| crystal | space group | system | method | remark | volume per atom [Å^3/atom] | observed |
|---|---|---|---|---|---|---|
| Hf3NbC2N2 | No. 187 | - | DFT (PBEsol) | - | 11.6 | - |
| Ga4PN2Sb | No. 115 | - | r²SCAN-L | - | 17.3 | - |
| Sc2HfTe4 | No. 65 | (001) biaxial strain, ε = +1% | DFT (PBEsol) | - | 27.1 | - |
| ScAlCO | P63mc | - | PET-MAD-S 1.6 (machine-learned potential) | - | 11.6 | ScAlCO (R-3m): volume 11.55 Å³/atom (293 K, diffraction) |
| NbSi | No. 63 | - | r2SCAN meta-GGA | - | 15.3 | - |
| BiSe2 | No. 72 | - | PET-OMat-S (machine-learned potential) | doubtful | 29.3 | - |
| AgInS2 | P-4m2 | - | vdW-DF | - | 27.2 | AgInS2 (R-3m): volume 19.76 Å³/atom (diffraction) |
| Zn2SSe | R3m | +1% biaxial strain in the (0001) plane | MACE-MPA-0+D3(BJ) (machine-learned potential) | - | 21.4 | - |
| Pb5Si2C | Cmm2 | - | rSCAN | - | 27.3 | - |
| ordered In0.5Al0.5BN2 | No. 121 | - | PET-OMAD-S (machine-learned potential) | - | 9.0 | - |
| Nb2C | No. 136 | - | SCAN | - | 14.4 | - |
| ordered CsYMg0.5Zn0.5Se3 | No. 38 | - | r2SCAN meta-GGA | - | 31.2 | - |
| Sc5RuAl4 | P4/mmm | - | PET-MAD-S 1.6 (machine-learned potential) | - | 18.6 | - |
| MgCd3Zn2Se6 | No. 156 | - | DFT (PBEsol) | - | 25.8 | - |
| IrRh3P4S4 | No. 146 | - | MACE-MPA-0 (machine-learned potential) | - | 15.7 | - |
| ordered LiGa0.5Al0.5O2 | No. 82 | - | WC | - | 10.6 | - |
| BaSrZn2SiGa | No. 156 | - | vdW-DF2 | - | 28.8 | - |
| LuSeF | No. 187 | - | rev-vdW-DF2 | - | 17.3 | - |
| ScTiMn4 | No. 216 | - | r²SCAN+rVV10 | doubtful | 13.4 | - |
| LiCN | No. 59 | - | r2SCAN meta-GGA | - | 11.7 | LiCN (Pnma): volume 17.69 Å³/atom (diffraction) |
| NbTi3C2Si2 | No. 25 | - | HSE06 hybrid DFT | - | 13.7 | - |
| BaMgOS | No. 186 | - | r2SCAN meta-GGA | - | 22.6 | - |
| ordered Lu2Pt2Al0.5Ga0.5 | No. 12 | - | r2SCAN meta-GGA | - | 19.7 | - |
| SnGe2As3 | No. 8 | - | MACE-MPA-0+D3(BJ) (machine-learned potential) | - | 24.8 | - |